| compound | space group | case | functional | remark | highest phonon wavenumber at q = 0 (without LO–TO splitting) [cm-1] | observed |
|---|---|---|---|---|---|---|
| RbCO3 | R-3c | - | GGA-PBEsol | without LO-TO splitting | 1433 | - |
| InTi3B | Pm-3m | - | LDA | without LO-TO splitting | 699 | - |
| ordered In0.2Al0.8P0.8Sb0.2 | R3m | -1.5% uniaxial strain parallel to [11-20] | r²SCAN | without LO-TO splitting | 467 | - |
| MnB | Cmcm | - | r²SCAN | without LO-TO splitting | 745 | - |
| GeRu2O6 | P-31m | cell parameters taken from PbRu2O6 | GGA-PBEsol | without LO-TO splitting | 573 | - |
| InLiCs2F6 | P-3m1 | - | r2SCAN+D3(BJ) | without LO-TO splitting | 529 | - |
| half-Heusler BiIrHf | F-43m | - | GGA-PBEsol | without LO-TO splitting | 158 | - |
| TaRhAl | Imma | on the lattice of TaCuAl | GGA-PBEsol | without LO-TO splitting | 545 | - |
| Al6InN7 | R3m | -0.5% uniaxial strain parallel to [0001] | r²SCAN | without LO-TO splitting | 891 | - |
| Al4Ga3Sb7 | I-4m2 | - | r²SCAN | without LO-TO splitting | 340 | - |
| 2H-gallium(II) sulfide | - | - | SevenNet-0+D3(BJ) (machine-learned potential) | without LO-TO splitting | 332 | highest zone-centre phonon = 360.6 cm⁻¹ (β, single crystal, 298 K, A1g, highest Raman-active mode, Raman scattering) |
| CoBaAsO6 | P312 | - | HSE06 | without LO-TO splitting | 736 | - |
| TiSn2S3Se3 | P3m1 | external pressure of 0.5 GPa | r2SCAN+rVV10 | without LO-TO splitting | 348 | - |
| Cu2AuPtPd | Cm | external pressure of 2.5 GPa | PET-OMat-S (machine-learned potential) | without LO-TO splitting | 203 | - |
| SbNTe | P2_1/c | +2% (001) biaxial strain | HSE06+D3(BJ) | without LO-TO splitting | 2463 | - |
| infinite-layer CuSrO2 | P4/mmm | - | PET-OMAD-S (machine-learned potential) | without LO-TO splitting | 506 | CuSrO2 (Cmcm): highest zone-centre phonon = 580 cm⁻¹ (single crystal, polarized far-infrared reflectivity fit) |